DFT results

Nb1 S8 Sn2 W1 (space group Cm, monoclinic)
functional: PBE+D3(BJ)
mean atomic volume: 20.4 Å3/atom

Hf1 N3 Nb1 Zr1 (space group P3m1, trigonal), +4.5% uniaxial strain along [0001]
functional: PET-OMAD-S (machine-learned potential)
mean atomic volume: 11.3 Å3/atom

Ce1 Lu1 Sn6 (space group P4/mmm, tetragonal)
functional: SevenNet-0 (machine-learned potential)
mean atomic volume: 26.2 Å3/atom

L12 Pt3Zn (space group Pm-3m)
functional: GGA-PBE
mean atomic volume: 15.2 Å3/atom
measured: volume 14.75 Å³/atom (diffraction)

LiAgCl2 (space group R-3m)
functional: r²SCAN+D3(BJ)
mean atomic volume: 18.5 Å3/atom

Ag3 V1 (space group Pm-3m, cubic)
functional: MACE-MPA-0 (machine-learned potential)
mean atomic volume: 17.7 Å3/atom

Ag4 C1 O1 Te6 (space group P-62m, hexagonal)
functional: PBE+D3
mean atomic volume: 24.6 Å3/atom

ordered Zr0.25Ti0.75N (space group Cmmm, orthorhombic), +1% uniaxial strain along [100]
functional: GGA-PBE
mean atomic volume: 10.4 Å3/atom